Calculated properties

formula  space group  case  experimental value  functional  remark  result
ordered Mg₀.₅Zn₀.₅O  Pmn2₁, #31  +2% axial strain in the [010] direction  -  mBJ  -  electron band mass 0.42 m0
β′-AgZn  -  +1% axial strain in the [111] direction  unstrained AgZn (Pm-3m): volume = 15.72 Å³/atom (diffraction)  r2SCAN  -  mean atomic volume 16 Å3/atom
Sn3GeO4  Cm  -  -  rev-vdW-DF2  -  calculated lowest direct band-gap energy E_dir 1.604 eV
BaNiS₂  P4/nmm, #129  +2% strain along the [110] axis, no transverse cell relaxation  -  PET-MAD-S 1.6 (machine-learned potential)  -  E_strained − E_unstrained 3.913 meV atom⁻¹; σ_uniaxial (tensile > 0) 2.829 GPa
Mg₂TiGeO₆  R3, #146  -3% (0001) biaxial strain  -  PW91  -  calculated VBM–CBM gap 3.6 eV
Mn3Co3Ge2  Amm2  -  -  r2SCAN+rVV10  -  calculated VBM–CBM gap 0.0 eV
TiRuIr₂O₈  Cmm2, #35  +1.6% strain along the [010] axis, no transverse cell relaxation  -  PBE  -  density of states within about 0.4 eV of the Fermi energy 0.506 states/eV per atom; E_strained − E_unstrained 3.676 meV atom⁻¹; σ_uniaxial (tensile > 0) 7.077 GPa
ordered Ta₀.₂₅Nb₀.₇₅C  P6̄m2, #187  -  -  revPBE  doubtful: it includes the strain energy of another functional's geometry  ΔE_f -0.5 eV per atom
K₄Na₄SiGe₃As₈  C2, #5  ε_biax = -3.6% in the (001) plane, all other strains zero  -  PBEsol+D3  -  calculated lowest direct band-gap energy E_dir 0.678 eV
BaSrTi₂O₆  P4mm, #99  -0.8% axial strain in the [110] direction  -  PET-MAD-S 1.6+D3(BJ) (machine-learned potential)  -  mean atomic volume 12 Å3/atom
W2SSeTe2  P3m1  at 2 GPa  -  GLLB-SC  -  electron band mass 0.48 m0
TaRuRhAl  P4mm, #99  -  -  r2SCAN  -  calculated VBM–CBM gap 0.0 eV
SnSrZr₂O₆  Cmmm, #65  -  -  PBEsol  -  ΔE_f -2.9 eV per atom
CaGa₂Sb₂  R3̄m, #166  -  -  PET-OMat-S (machine-learned potential)  -  mean atomic volume 29 Å3/atom
MgHfOs₂C₄  P4mm, #99  -  -  PBE  -  ρ 10.80 g/cm^3; average nearest-neighbor distance 1.775 Å; length of lattice vector a 3.645 Å; lattice constant c 7.307 Å
beta-Ge₃N₄  P6₃/m, #176  +1% (0001) biaxial strain  Ge3N4 (amorphous): static permittivity = 8 (CVD film)  PBEsol  -  ε_s 10